First-principles data

With r²SCAN, we obtain for the (211) GaZn2Ti surface (No. 123) a vacuum work function of 4.2 eV.

Calculations on PrHfPt (P4/nmm) with r²SCAN yield a bulk modulus B0 of 99 GPa.

With r²SCAN+U, we obtain for Ni3K2F8 (No. 12) an elongation of the Wulff polyhedron of 1.21, a flatness of the minimum-surface-energy crystal shape of 1.32, a fractional area of the dominant set of symmetry-equivalent faces on the Wulff polyhedron of 29 %, a Wulff-averaged surface energy of 0.44 J/m^2, a formation energy of a 5 nm nanoparticle of -2.477 eV per atom and a Wulff shape sphericity Ψ of 0.903.

With r²SCAN+rVV10, we obtain for the (101) face of As4Se3 (tetraarsenic triselenide) (No. 62) an E_surf of 0.2 J/m^2.

With HSE06, we obtain for Be2GeSiP4 (No. 82) a calculated Eg (direct) of 1.93 eV.

Calculations on the (10-1) SbTe2F6 surface (No. 2) with r²SCAN+rVV10 yield an E_surf of 0.2 J/m^2.

With r²SCAN, we obtain for PdCuSe2 (No. 12) a net spin moment of 0.0 Bohr magnetons per atom.

Calculations on InO (indium(II) oxide) (No. 139) with r²SCAN yield a net spin moment of 0.0 Bohr magnetons per atom.

With r²SCAN, we obtain for the (111) SnCo2Er2 surface (No. 65) an E_surf of 1.4 J/m^2.

With r²SCAN, we obtain for Ni12Ca2As7 (No. 174) a D_calc of 7.61 g/cm3, an energy relative to competing phases of 9 meV atom⁻¹, a cohesive energy per atom of 4.29 eV per atom and a D(EF) of 0.72 per eV per atom.

Calculations on the (001) surface of ScTiSe4 (P2/m) with optB86b-vdW yield a vacuum work function of 6.2 eV.

Calculations on W5NbY36O72 (No. 2) with r²SCAN (remark: the magnetic order is undecided) yield a net spin moment of 0.0 Bohr magnetons per atom.

Calculations on Zn3BeS4 (I-42m) with r²SCAN+rVV10 yield a volume of 18 Å³ per atom.

With r²SCAN, we obtain for ScP3O9 (scandium metaphosphate) (No. 9) a calculated Eg of 5.8 eV.

Calculations on K2NiF4-type distrontium titanate with an optimally tuned hybrid (PBE-based, with a spin-orbit correction) yield a calculated Eg,dir − Eg,fund (OT hybrid functional) of 0.16 eV.

With HSE06, we obtain for Pb2TeO5 (No. 15) a calculated Eg (direct) of 3.65 eV and a calculated band-gap energy (incl. SOC) of 3.23 eV.

Calculations on Zn6VO16P3 (No. 1) with the study of doping limits (r²SCAN, against HSE06's band edges) yield a p-type pinning level E_pin − E_VBM of 1.79 eV.

Calculations on the (111) face of Ca2SnO4 (dicalcium stannate) (No. 55) with r²SCAN yield an IP of 5.0 eV.

Calculations on Bi2Sr2Te5 (No. 164) with vdW-DF-cx yield an E_f of -0.9 eV per atom.

With HSE06 with spin-orbit coupling where it matters, at 300 K, we obtain for double perovskite CaSr2TeO6 an electron density-of-states effective mass (HSE06) of 0.48 m_e.

With r²SCAN, we obtain for Sc3As2Se (Immm) a shear modulus μ of 63 GPa and an E of 152 GPa.

Calculations on MnTa2 (No. 139) with r²SCAN yield an elongation of the Wulff polyhedron of 1, a flatness of the minimum-surface-energy crystal shape of 1.02, a fractional area of the dominant set of symmetry-equivalent faces on the Wulff polyhedron of 36 %, a Wulff-averaged surface energy of 3.085 J/m^2, a formation energy of a 5 nm nanoparticle of 0.299 eV per atom and a Wulff shape sphericity Ψ of 0.96.

With r²SCAN, we obtain for hcp elemental cadmium a volume of 22 Å³ per atom. Measurements on Cd (P63/mmc) find a volume of 21.59 Å³/atom (diffraction).

With rev-vdW-DF2, we obtain for Sb4As2Se3 (No. 164) a D_calc of 6.18 g/cm3, an energy relative to competing phases of 38 meV atom⁻¹ and a D(EF) of 0.01 per eV per atom.

Calculations on AlAsO3 (aluminium arsenite) (No. 148) with the RPA on parting layers (on PBEsol's orbitals, with r²SCAN+rVV10's spacing and relaxation) yield an exfoliation energy in the random phase approximation of 8.0 meV Å⁻².

Calculations on Ba16Cu15GaO24 (Cm) with r²SCAN yield an E_f of -1.8 eV per atom.

Calculations on Au17La2 (No. 166) with r²SCAN yield a net spin moment of 0.0 Bohr magnetons per atom.

With r²SCAN, we obtain for Rh4HfMg3 (No. 123) a D_calc of 9.00 g/cm3, an energy relative to competing phases of -7 meV atom⁻¹, a cohesive energy per atom of 4.90 eV per atom and a D(EF) of 0.36 per eV per atom.

Calculations on Ni3TmAs2 (No. 12) with r²SCAN+rVV10 (remark: 4f moments left out) yield a net spin moment of 0.0 Bohr magnetons per atom.

With r²SCAN+rVV10, we obtain for the (111) Nb4Tl4O13 surface (No. 51) (remark: perhaps lowered by a distortion) an E_surf of 0.9 J/m^2.

With r²SCAN, we obtain for CrB-type PdZr an E_f of -0.7 eV per atom. Experiment gives PdZr (Cm) a formation enthalpy of -122.6 kJ/mol, or -0.6353 eV/atom (high-temperature mixing calorimetry at 1400 K).

With r²SCAN, we obtain for the (100) Cd2MgSe2S surface (No. 9) an E_surf of 0.4 J/m^2.